DFT results

Crystal, Space group, System, Functional, Remark, ω_max(Γ) [cm⁻¹], expt.
3R-TaS2, R3m, "+2% biaxial strain in the (0001) plane, other dimensions held", r2SCAN+D3(BJ), without LO-TO splitting, 401, "unstrained TaS2 (2H, P63/mmc): highest zone-centre phonon = 400 cm⁻¹ (Raman spectroscopy)"